Mo3Ga [Pm-3n] (on the lattice of V3Ga) was studied in PBE, where its computed band gap equals 0.00 eV. In experiments on unstrained Mo3Ga (Pm-3n), the band gap is 0 eV (a metal, no gap).
tetragonal K2TaNbO6 [P4/mmm, no. 123] was studied in LDA, where its computed band gap equals 1.58 eV. Experimentally, KTa0.5Nb0.5O3 (alloy) has a band gap of 3.6 eV.
epsilon-Ag3Sn ((001)-plane biaxial strain: +1.5%, cell clamped out of plane) was studied in PBE, where its computed band gap equals 0.00 eV. When unstrained Ag3Sn (Pmmn) is measured, the band gap is 0 eV (a metal, no gap).
Hf2TiCN2 [Imm2] (+2.25% biaxial strain in the (001) plane, other dimensions held) was studied in LDA, where its computed band gap equals 0.00 eV.
Within HSE06@PBE, rhombohedral AlBN2 [R3m, no. 160] ([0001] axis strained by +1%, remaining dimensions unchanged) is found to have a computed band gap of 4.40 eV.
Ga3Al3As5Sb [Cm] was studied in HSE06@PBE, where its computed band gap equals 1.27 eV.
ZrPt7Si5Ge3 [Pm] was studied in LDA, where its computed band gap equals 0.00 eV.
tetragonal YInGaN3 [I4mm, no. 107] was studied in rSCAN, where its computed band gap equals 0.40 eV.
orthorhombic MgCdZn2O4 [Amm2, no. 38] (-2.4% isotropic strain within the (001) plane) was studied in HSE06@PBE, where its computed band gap equals 2.22 eV.
Within PBE0@PBE, a nanosheet of MoSSe (under an in-plane biaxial strain of +1%) is found to have a computed band gap of 2.73 eV.
Ba2BiTaO6 [Pmm2] was studied in HSE06@PBE, where its computed band gap equals 2.94 eV. As measured, Ba2BiTaO6 (R-3) has a band gap of 3.2 eV (film, 40 nm, optical absorption).
monoclinic Mg5ZnS6 [C2/m, no. 12] ([100] axis strained by +2%, remaining dimensions unchanged) was studied in HSE06@PBE, where its computed band gap equals 2.76 eV.
orthorhombic Hf3MoN2 [Amm2, no. 38] (+1.2% [001] uniaxial strain) was studied in r²SCAN, where its computed band gap equals 0.00 eV.
Within HSE06, a nanosheet of CuBr (constrained to the CuI lattice) is found to have a computed band gap of 3.18 eV.
Within r²SCANh, tetragonal Li2ClF [P4/mmm, no. 123] is found to have a computed band gap of 8.11 eV.
benitoite-type BaTiSi3O9 (-1% isotropic strain within the (10-10) plane) was studied in r²SCANh, where its computed band gap equals 4.70 eV.